Calculations on a (11-20)-oriented rhombohedral dicalcium nitride surface in R-3m (thickness t = 8.9 Å) with r²SCAN+D3(BJ) (remark: doubtful: it includes the strain energy of another functional's geometry) yield a surface energy of 1.1 J/m².

With LDA, we obtain for a (001)-oriented tetragonal magnesium copper oxide MgCuO2 surface in I41/amd (thickness t = 9.1 Å) a surface energy of 0.6 J/m².

With PBEsol, we obtain for the neutral Va(O) defect (site 2 of 3) in orthorhombic ordered Ge0.25Si0.75O2 in Cmmm (24-atom supercell, referenced to the pure elements) (remark: doubtful: it includes the strain energy of another functional's geometry) a defect formation energy of 5.1 eV.

With PBE, we obtain for the Sb(Ge) defect (site 2 of 3) in monoclinic ordered Ge1.5Si1.5N4 in Cc (1 out of 6) a net spin moment of the cell of 0.999 μB and a largest spin moment on one atom of 0.183 μB.

Calculations on Br substituting for Se in In4Te2SeS in P3m1 (1 in 4) with PBE+D3(BJ) (remark: doubtful) yield a net spin moment of the cell of 0.096 μB and a largest spin moment on one atom of 0.004 μB.

With HSE06@PBE, we obtain for the (001) surface of Na5Cl3Br2 in C2/m (12.8 Å film) a computed smallest direct gap of 5.676 eV.

Calculations on rhombohedral indium gallium aluminum arsenide InGa2Al2As5 in R3m with PET-MAD-S 1.6 (machine-learned potential) yield an elastic constant C44 of 32.42 GPa.

Calculations on a two-dimensional structure of monoclinic ordered W0.5Mo0.5O2 in Cm (1L) with r²SCAN+rVV10 yield an electron affinity of 5.6 eV.

With PET-OMat-S (machine-learned potential), we obtain for tetragonal strontium platinum germanide SrPtGe3 in I4mm a volume of 21 Å³ per atom.

With PBEsol, we obtain for the Cl(S) defect (site 1 of 2) in trigonal Mg6S2Se3Te in P3m1 (1 out of 6) a lattice constant a of 4.223 Å, a lattice constant c of 20.54 Å, a mean distance from the doped site to its 4 nearest neighbours of 2.676 Å and a change in volume per atom of 1.799 %.

With rev-vdW-DF2, we obtain for a two-dimensional structure of graphite (carbon) in P63/mmc (4-layer-thick film) (remark: doubtful) a work function of 4.5 eV. Experimentally, C (graphene, P63/mmc) has a work function of 4.6 eV (monolayer).

Calculations on the neutral Va(Sb) defect in a sheet of CdSbSe3 (30-atom simulation cell) with SCAN yield a work function of 6.1 eV.

With LDA, we obtain for monoclinic gallium selenide in C2/m a mean electron mass of 0.27 electron masses. When GaSe (phase not stated) is measured, the electron mass is 0.3 m_e (along c, direct-gap conduction band minimum).

Calculations on the Co(Si) defect (site 3 of 5) in trigonal tin silicide SnSi5 in P3m1 (1 out of 20) with PBE (remark: doubtful) yield a net spin moment of the cell of 0.015 μB and a largest spin moment on one atom of 0.002 μB.

Calculations on tetragonal ordered CdTe0.5S0.5 in P-4m2 with PBE yield a volume of 31 Å³ per atom.

Calculations on a neutral Cu-on-W antisite in TiWCu in P3m1 (27-atom cell) with PBE yield a density of states within about 0.4 eV of the Fermi level of 1.116 states/eV per atom.